Crystal & Symmetry & Case & Method & Volume [Å³ per atom] & experiment \\
\hline
RhTe & P63/mmc & - & r²SCAN & 20.0 & volume = 19.51 Å³/atom (diffraction) \\
orthorhombic BaAuC4 & Pmma, orthorhombic & spin-unpolarized & r2SCAN+rVV10 & 16.2 & - \\
orthorhombic CdBe4Te5 & Imm2, orthorhombic & - & r2SCAN+rVV10 & 24.5 & - \\
rhombohedral Ag3In4O8 & R-3m, rhombohedral & - & r²SCAN & 13.6 & - \\